First-principles data

[DD-PBE0] molybdenum selenide (MoSe2) (#187), at 2 GPa: theoretical minimum direct band gap = 1.901 eV; vs experimental value: MoSe2 (P63/mmc) at ambient pressure: smallest direct gap = 1.54 eV (spectroscopic ellipsometry)